1. Ga4As3Sb (Pmm2), neutral Ga vacancy (next to 4 As), 32-atom cell: PBEsol (remark: doubtful) net μ_spin per cell 0.931 Bohr magnetons, max. atomic spin moment ms 0.061 Bohr magnetons
2. Cs4HClBr2 (P2/m), S substituting for Br (site 2 of 2), 1 in 8: r2SCAN net μ_spin per cell 1 Bohr magnetons, max. atomic spin moment ms 0.818 Bohr magnetons
3. zirconium diiodide (ZrI2), neutral iodine vacancy (site 2 of 2) in a sheet, 36-atom cell: vdW-DF2 net μ_spin per cell 1 Bohr magnetons, max. atomic spin moment ms 0.112 Bohr magnetons
4. CuAu-ordered CuAlSe2 (P-4m2), Zn substituting for Cu, 1 in 8: HSE06+D3(BJ) (remark: doubtful) net μ_spin per cell 0.250 Bohr magnetons, max. atomic spin moment ms 0.015 Bohr magnetons
5. AlCCrTa (P-6m2), neutral interstitial aluminum, 32-atom cell: r2SCAN (remark: doubtful) net μ_spin per cell 13.64 Bohr magnetons
6. trirutile O6Ta2V, vanadium-site lithium, 1 in 4: PBEsol+SOC (remark: not the ground state) net μ_spin per cell 7.986 Bohr magnetons, max. atomic spin moment ms 2.167 Bohr magnetons, magnitude of the largest atomic orbital magnetic moment 0.060 Bohr magnetons
7. Al2Ga5N8Sc (Cm), gallium-site iron (site 5 of 5), 1 in 10: LDA net μ_spin per cell 5 Bohr magnetons, max. atomic spin moment ms 3.914 Bohr magnetons
8. chalcopyrite silver aluminium sulfide, aluminum-site palladium, 1 in 8: PBEsol (remark: doubtful: the moment doesn't fit the electron count, so bands are partly filled on this k-mesh) net μ_spin per cell 1.593 Bohr magnetons, max. atomic spin moment ms 0.467 Bohr magnetons
9. Hf3S10Ti2, sulfur-site chlorine (site 3 of 5) in a sheet, 1 in 20: vdW-DF (remark: doubtful) net μ_spin per cell 0.327 Bohr magnetons, max. atomic spin moment ms 0.204 Bohr magnetons
10. HgZn5Te6 (R3), neutral Zn-on-Te antisite (site 2 of 4), 24-atom cell: HSE06 (remark: doubtful) net μ_spin per cell 2 Bohr magnetons, max. atomic spin moment ms 0.196 Bohr magnetons
11. WZ gallium arsenide, gallium-site tellurium, 1 in 18: r2SCAN+D3(BJ) net μ_spin per cell 1 Bohr magnetons, max. atomic spin moment ms 0.245 Bohr magnetons
12. C3Si2Ti (Cm), silicon-site gallium (site 1 of 4), 1 in 16: LDA net μ_spin per cell 1 Bohr magnetons, max. atomic spin moment ms 0.251 Bohr magnetons
13. MgNiO7P2 (C2), oxygen-site nitrogen (site 1 of 4), 1 in 21: GAM net μ_spin per cell 7 Bohr magnetons, max. atomic spin moment ms 1.653 Bohr magnetons
14. MgO10P2Sb2 (P1), phosphorus-site germanium (site 1 of 2), 1 in 6: r2SCAN+D3(BJ)-ATM net μ_spin per cell 1 Bohr magnetons, max. atomic spin moment ms 0.175 Bohr magnetons
15. VIn7Se8 (Pm), middle pair: LDA net μ_spin per cell 4 Bohr magnetons, max. atomic spin moment ms 2.192 Bohr magnetons
16. In4GaP2As3 (P1), neutral P vacancy (next to 1 Ga and 3 In), 30-atom cell: r2SCAN (remark: doubtful) net μ_spin per cell 0.500 Bohr magnetons, max. atomic spin moment ms 0.062 Bohr magnetons
17. Cu3K3P2 (R-3m), neutral copper vacancy, 32-atom cell: PBEsol (remark: doubtful) net μ_spin per cell 0.400 Bohr magnetons, max. atomic spin moment ms 0.045 Bohr magnetons
18. strontium arsenide (Sr3As2) (P-3m1), arsenic-site germanium, 1 in 12: B3PW91 net μ_spin per cell 1 Bohr magnetons, max. atomic spin moment ms 0.237 Bohr magnetons
19. CaMo2O4 (Imma), molybdenum-site tungsten, 1 in 8: r2SCAN net μ_spin per cell 0.000 Bohr magnetons, max. atomic spin moment ms 1.749 Bohr magnetons
20. CaV2O6 (C2/m), Re substituting for V, 25% Re: r2SCAN net μ_spin per cell 2 Bohr magnetons
21. AlBrI2 (Cm), neutral iodine vacancy (2-fold site), 36-atom cell: r2SCAN+D3(BJ) net μ_spin per cell 1 Bohr magnetons, max. atomic spin moment ms 0.124 Bohr magnetons
22. half-Heusler FeTeTi, tellurium-site chlorine, 1 in 16: r2SCAN+rVV10 net μ_spin per cell 0.995 Bohr magnetons, max. atomic spin moment ms 0.221 Bohr magnetons
23. CdGeO4Zn (Cm), neutral cadmium vacancy (5-fold site), 28-atom cell: PBEsol net μ_spin per cell 2 Bohr magnetons, max. atomic spin moment ms 0.338 Bohr magnetons
24. La2MgO6V (R-3), neutral oxygen vacancy, 30-atom cell: HSE06 net μ_spin per cell 5 Bohr magnetons, max. atomic spin moment ms 1.786 Bohr magnetons
25. N6Zn (P1), neutral zinc vacancy, 28-atom cell: r2SCAN net μ_spin per cell 2 Bohr magnetons, max. atomic spin moment ms 0.160 Bohr magnetons
26. Br3NbTe (P2/c), tellurium-site arsenic, 1 in 8: r2SCAN net μ_spin per cell 1 Bohr magnetons, max. atomic spin moment ms 0.361 Bohr magnetons
27. CdTe3Zn2 (C2221), zinc-site boron (site 2 of 2), 1 in 8: PBEsol (remark: doubtful: it relaxed to a cell whose proportions differ from the given one's by over 8%) net μ_spin per cell 0.112 Bohr magnetons, max. atomic spin moment ms 0.024 Bohr magnetons
28. O4VZn2 (Imma), zinc-site copper (6-fold site), 1 in 8: r2SCAN+D3(BJ) (remark: doubtful) net μ_spin per cell 3 Bohr magnetons, max. atomic spin moment ms 0.859 Bohr magnetons
29. CuNa5O2Te (P4/mmm), tellurium-site antimony, 1 in 4: r2SCAN+D3(BJ) net μ_spin per cell 1 Bohr magnetons, max. atomic spin moment ms 0.438 Bohr magnetons
30. ORb2S2Zn2 (C2/m), neutral zinc vacancy, 28-atom cell: LDA (remark: doubtful: the moment doesn't fit the electron count, so bands are partly filled on this k-mesh) net μ_spin per cell 1.334 Bohr magnetons, max. atomic spin moment ms 0.538 Bohr magnetons
31. CoGeMn (P63/mmc): BEEF-vdW net μ_spin per cell 37.14 Bohr magnetons, max. atomic spin moment ms 2.641 Bohr magnetons; vs measured: ordered moment 2.4 μB (hexagonal Ni2In-type, for Mn, NMR)
32. strontium stannate (SrSnO3) (R-3c), strontium-site silver, 12.5% Ag: r2SCAN+D3(BJ)-ATM net μ_spin per cell 1 Bohr magnetons, max. atomic spin moment ms 0.212 Bohr magnetons